Computed values

compound	symmetry	case	theory	remark	result	experimental value
Ba2HfO4	I4/mmm	-	Hartree-Fock	-	calculated smallest direct gap 12.78 eV	-
RuSi4P4	P1, No. 1	-	r2SCAN	-	volume 16.8 Å³ per atom	-
CsRbLi2SnSe4	P2, No. 3	-	LDA	-	calculated smallest direct gap 1.747 eV	-
CdZnIn4O8	R3m	+1.6% biaxial strain in the (0001) plane	PBEsol	-	energy relative to the unstrained cell 5.050 meV/atom; mean in-plane stress, positive in tension 3.779 GPa	-
Ba2PdO4	Cmmm	-	r2SCAN+D3(BJ)	doubtful	mean electronic relative permittivity 4.829; long-wavelength refractive index (mean over directions) 2.197	-
VFeCoSn	F-43m	-	LDA	-	density of states within about 0.2 eV of the Fermi level 0.673 states/eV per atom; mean Fermi velocity 1.629 10⁵ m/s; spin polarisation near the Fermi level 76.18 %; largest spin moment on one atom 0.960 μB	-
Al3Bi2SbO6	C2/m, No. 12	-	HSE06	-	volume 13.3 Å³ per atom	-
TaAl2W3	P4/mmm, No. 123	-	TPSS	-	volume 15.8 Å³ per atom	-
NaZnCl3	R-3, No. 148	on the lattice of NaMnCl3	MACE-MPA-0 (machine-learned potential)	-	lowest optical phonon at the zone centre (negative if imaginary) 43.11 cm⁻¹	-
Ge3STe5	P3m1	-	rVV10	-	density 5.858 g/cm³; mean distance to the nearest neighbour 2.924 Å; lattice constant a 4.200 Å; lattice constant c 16.48 Å; mean distance from the Ge site to its first shell of neighbours 2.948 Å	-
ScZr3	P-6m2, No. 187	-	HSE06	-	density of states within about 0.2 eV of the Fermi level 0.756 states/eV per atom; mean Fermi velocity 3.130 10⁵ m/s; shear modulus (Hill average) 49.53 GPa; Young's modulus (Hill average) 124.5 GPa; elastic constant C11 158.9 GPa; elastic constant C12 52.58 GPa	-
GaBNAs	P-6m2, No. 187	at 0.5 GPa	HSE06+D3	doubtful: two programs disagree under rev-vdW-DF2	calculated band gap 0.47 eV	-
Ga2PbBr6	R3, No. 146	-	HSE06+D3	-	volume 35.7 Å³ per atom	-
Nb2Ru3Sn2	R3m, No. 160	-	HSE06	-	formation energy -0.53 eV per atom	-
InAl4N5	I-4, No. 82	-	r2SCAN	-	mean electron effective mass 0.29 electron masses	-
YInO3	P63cm, No. 185	-	r2SCAN	-	volume 14.0 Å³ per atom	volume = 13.86 Å³/atom (diffraction)
HfNi2Ga	Fm-3m	on the lattice of TiNi2Ga	MS-B86bl	-	net magnetic moment 0.00 μB per atom	-
CaMo2O4	I41/amd, No. 141	+3.6% uniaxial strain along [100]	r2SCANh	-	net magnetic moment 0.00 μB per atom	-
Ir2RhCu	I-4m2, No. 119	on the lattice of Ir2RhPt	LDA	-	density of states within about 0.2 eV of the Fermi level 1.081 states/eV per atom; mean Fermi velocity 3.506 10⁵ m/s	-
Co2RuSi2	I4/mmm, No. 139	+2% biaxial strain in the (001) plane	r2SCAN+SOC	-	density of states within about 0.2 eV of the Fermi level 0.527 states/eV per atom; largest spin moment on one atom 1.330 μB; largest orbital moment on one atom, in size 0.041 μB	-
BaSiP2O8	C2/m, No. 12	-	r2SCAN	-	lattice constant a 7.903 Å; lattice constant b 4.974 Å; lattice constant c 7.658 Å; density 3.934 g/cm³; mean distance to the nearest neighbour 1.650 Å; β of the conventional cell 94.72 °	-
CaIn4Bi2	C2/m, No. 12	-	vdW-DF3-opt2	-	volume 28.2 Å³ per atom	-
Pd2GeO6	C2/m, No. 12	-	LDA+U	-	mean electron effective mass 0.90 electron masses	-
Li2GeSe3	Imm2, No. 44	-	mBJ	-	mean electron effective mass 0.43 electron masses	-
LiVTe2	P63/mmc, No. 194	-1% biaxial strain in the (0001) plane	B1WC	-	calculated smallest direct gap 1.150 eV; energy relative to the unstrained cell 1.992 meV/atom; mean in-plane stress, positive in tension -1.358 GPa	-
CsLi2TeCl	I4mm, No. 107	-	LDA	doubtful	mean electron effective mass 0.40 electron masses	-
NaTl2GaF6	P-3m1, No. 164	-	PBEsol	-	elastic constant C33 44.08 GPa; elastic constant C44 5.09 GPa; Poisson's ratio (Hill average) 0.229; longitudinal speed of sound in a polycrystal 2.016 km/s; transverse speed of sound in a polycrystal 1.194 km/s; elastic Debye temperature 149.4 K	-
NbP2	Immm, No. 71	-	PET-OMat-S (machine-learned potential)	-	volume 16.4 Å³ per atom	-
Al2ZnGeO6	R3, No. 146	-	HISS+SOC	-	calculated band gap 6.99 eV	-
Ba3Ca2Bi2O2	P-4m2	-	WC	doubtful: it includes the strain energy of another functional's geometry	formation energy -1.66 eV per atom	-
Ti3AuN	Pm-3m	+1% biaxial strain in the (001) plane	r2SCAN+D3(BJ)-ATM	-	density of states within about 0.2 eV of the Fermi level 0.648 states/eV per atom; spin polarisation near the Fermi level 51.18 %; largest spin moment on one atom 0.293 μB; energy relative to the unstrained cell 1.100 meV/atom; mean in-plane stress, positive in tension 2.476 GPa	-
Zr2TiAu	P4/mmm, No. 123	+1.6% biaxial strain in the (100) plane	r2SCAN	without LO-TO splitting	highest zone-center phonon frequency 228 cm⁻¹	-